Simulation summary

* Si3GeC2 (Cmc21, no. 36), +1% uniaxial strain along [100]: r2SCAN volume per atom 13 Å3/atom
* hexagonal close-packed Y: PBEsol volume per atom 31 Å3/atom [experimental value: volume = 33.18 Å³/atom (diffraction)]
* VNbI6 (P-31m, no. 162), -1.5% uniaxial strain along [11-20]: rev-vdW-DF2 (remark: doubtful: the cell isn't fully relaxed) volume per atom 34 Å3/atom
* PdFe (Pmma, no. 51): PBEsol volume per atom 13 Å3/atom
* Ni2Co5 (I4/mmm, no. 139), at 2 GPa: PBEsol volume per atom 10 Å3/atom
* Pb4SO7 (R3, no. 146): PBEsol volume per atom 14 Å3/atom
* W2Zr3 (I4/mmm, no. 139), -0.8% uniaxial strain along [001]: OFR2 volume per atom 19 Å3/atom
* MnIn (P4/mmm): MACE-MPA-0 (machine-learned potential) volume per atom 18 Å3/atom